DFT results

ordered Mg₀.₅Cd₀.₂₅Zn₀.₂₅S [Pmn2₁]; HSE; calculated energy band gap: 3.59 eV
O₃P₄S₆ [P2₁/m]; r2SCAN+D4; calculated energy band gap: 3.39 eV
Sr6BiAl(BO3)6 [R-3]; HSE; calculated energy band gap: 5.56 eV
GeRa₂S₄ [Pnma]; HSE; calculated energy band gap: 3.53 eV
8H-CSi; HSE; calculated energy band gap: 2.65 eV [experimental value: band gap 2.8 eV (8-layer polytype, optical)]
CoZr₃ [Cmcm]; r²SCAN; calculated energy band gap: 0.00 eV
C₄HN₅ [P2₁/c]; evGW0; calculated energy band gap: 7.29 eV
Nd2Zr3O8Br2 [Pbcn]; HSE (remark: 4f levels left out); calculated energy band gap: 5.03 eV